Computed values

When Fe3Co2Cu7 (space group P-4m2) is calculated with MACE-MPA-0 (machine-learned potential), the elastic constant C<sub>44</sub> is 95.26 GPa, the VRH Poisson's ratio is 0.318, the longitudinal sound speed in the polycrystalline material is 5.176 km s⁻¹, the polycrystalline transverse sound velocity is 2.672 km s⁻¹ and the Debye temperature from elastic constants is 389.7 K.
When ordered Hf<sub>0.5</sub>Zr<sub>0.5</sub>O<sub>2</sub> (space group P-4m2) (+1.6% biaxial strain in the (001) plane) is calculated with PET-MAD-S 1.6 (machine-learned potential), the volume is 11.5 Å³ per atom.
When Pb<sub>6</sub>C<sub>5</sub> (space group C2/m) is calculated with PBEsol, the density of states within about 0.4 eV of the Fermi energy is 0.433 states/eV per atom.
When Hf<sub>2</sub>TiSe<sub>6</sub> (space group P-3m1) is calculated with PBE+D3(BJ) (remark: doubtful), the density of states within about 0.2 eV of the Fermi energy is 0.152 states/eV per atom.
When Ca2Si2S3Te3 (space group C2/m) is calculated with LDA, the heat of formation is -0.85 eV/atom.
When ordered Ba<sub>0.5</sub>Sr<sub>0.5</sub>HfO<sub>3</sub> (space group Pmm2) is calculated with r²SCAN, the volume is 14.3 Å³ per atom.
We ran TPSS on MoSn (space group P213) and found that its density of states within about 0.2 eV of the Fermi energy is 0.953 states/eV per atom.
We ran PBE0@PBE on a 2D sheet of ordered Hf<sub>0.5</sub>Zr<sub>0.5</sub>Sn<sub>2</sub>S<sub>6</sub> and found that its computed E<sub>g</sub> is 2.61 eV.
We ran PBE+D3(BJ) on ordered ScSbSe<sub>1.5</sub>Te<sub>1.5</sub> (space group R3m) and found that its volume is 26.9 Å³ per atom.
We ran PBE on CoSb6Te2 (space group P-62m) (at 4 GPa) and found that its computed E<sub>g</sub> is 0.00 eV.
When ScAl<sub>2</sub>As<sub>3</sub> (space group P-6m2) is calculated with PBEsol, the density of states within about 0.2 eV of the Fermi energy is 0.237 states/eV per atom.
We ran PBE on a 2D sheet of Pb<sub>2</sub>CrWTe<sub>6</sub> and found that its E<sub>vac</sub> − E<sub>F</sub> is 4.74 eV.
When a 2D sheet of VSe<sub>2</sub> (+2% biaxial strain in its plane) is calculated with PBEsol, the net magnetic moment μ is 0.33 μ_B/atom.
When YGa<sub>2</sub>N<sub>3</sub> (space group P-3m1) is calculated with rSCAN (remark: doubtful), the directional harmonic mean hole mass ⟨1/m<sub>h</sub>*⟩⁻¹ is 0.720 m_0.
When unstrained MgWO4 (wolframite, monoclinic, P2/c) is measured, the band gap is 4.06 eV. When wolframite-type MgWO<sub>4</sub> (space group P2/c) (-0.8% biaxial strain in the (100) plane) is calculated with PBE0@PBE, the computed minimum direct band gap is 5.962 eV.
When CsLiPb2Br6 (space group P4/mmm) is calculated with HSE06@PBE, the computed E<sub>g</sub> is 2.17 eV.
We ran PBEsol on Mn<sub>2</sub>NiS<sub>2</sub>Se (space group P3m1) (+1% biaxial strain in the (11-20) plane) (remark: doubtful) and found that its net magnetic moment μ is 1.24 μ_B/atom.
We ran PBE on ordered Hg<sub>0.5</sub>Zn<sub>0.5</sub>S (space group Cm) (+0.8% biaxial strain in the (001) plane) and found that its electron effective mass is 0.07 m_0.
When YAgOSe (space group R3m) (at 16 GPa) is calculated with PBEsol, the volume is 15.6 Å³ per atom.
We ran PET-OMat-S (machine-learned potential) on Co3Cd4 (space group C2/m) and found that its lowest ω<sub>opt</sub>(Γ) (< 0 if imaginary) is 47.77 cm-1.
When ScTaO4 (space group P21) (on the lattice of YTaO4) is calculated with PBEsol, the bulk modulus B is 124 GPa.
When alpha-Si<sub>3</sub>N<sub>4</sub> is calculated with LDA, the directional harmonic mean hole mass ⟨1/m<sub>h</sub>*⟩⁻¹ is 1.393 m_0.
We ran PBE on a 2D sheet of ordered In<sub>0.5</sub>Ga<sub>0.5</sub>Se<sub>0.75</sub>Te<sub>0.25</sub> (+3% biaxial strain in its plane) (remark: doubtful) and found that its E<sub>vac</sub> − E<sub>VBM</sub> is 5.51 eV.
Experimentally, unstrained Fe2O3 (R-3c) has a volume of 10.04 Å³/atom (diffraction). We ran PBE on Fe<sub>2</sub>O<sub>3</sub> (space group R-3c) (+1% uniaxial strain along [11-20]) and found that its volume is 8.8 Å³ per atom.
Measurements on Pd (Fm-3m) find a volume of 14.71 Å³/atom (diffraction). We ran SevenNet-l3i5 (machine-learned potential) on hcp Pd (space group P6<sub>3</sub>/mmc) and found that its volume is 15.5 Å³ per atom.
When PdAu (space group R-3m) (-1% biaxial strain in the (10-10) plane) is calculated with PBEsol, the unit-cell parameter a is 2.836 Å, the c is 13.59 Å, the density is 16.15 g/cm^3, the nearest-neighbor distance averaged over all atoms is 2.787 Å, the minimum first-shell distance around Au is 2.787 Å and the longest Au bond length in the first coordination shell is 2.836 Å.
When HgAlGaSe<sub>4</sub> (space group I-4) is calculated with PET-MAD-S 1.6 (machine-learned potential), the bulk modulus B is 37 GPa.
When C40 HfSn<sub>2</sub> (-1.2% biaxial strain in the (0001) plane) is calculated with PBEsol, the density of states within about 0.2 eV of the Fermi energy is 0.405 states/eV per atom and the average in-plane stress (tensile positive) is -3.150 GPa.
When Rb<sub>4</sub>GaNbF<sub>12</sub> (space group P-3m1) is calculated with r²SCAN (remark: doubtful: the result may have an error that comes from the set-up or the analysis), the directional harmonic mean hole mass ⟨1/m<sub>h</sub>*⟩⁻¹ is 7.086 m_0.
We ran PW91 on a 2D sheet of MoTe<sub>2</sub> (+3% biaxial strain in its plane) and found that its electron affinity χ is 4.24 eV.
When a 2D sheet of Sb<sub>2</sub>SeTe<sub>2</sub> is calculated with MS2, the E<sub>vac</sub> − E<sub>VBM</sub> is 4.97 eV.
When Pt<sub>3</sub>NiSi<sub>4</sub> (space group Pmc2<sub>1</sub>) (+1.5% biaxial strain in the (001) plane, other dimensions held) is calculated with PBE, the density of states within about 0.4 eV of the Fermi energy is 0.299 states/eV per atom and the average in-plane stress (tensile positive) is 5.231 GPa.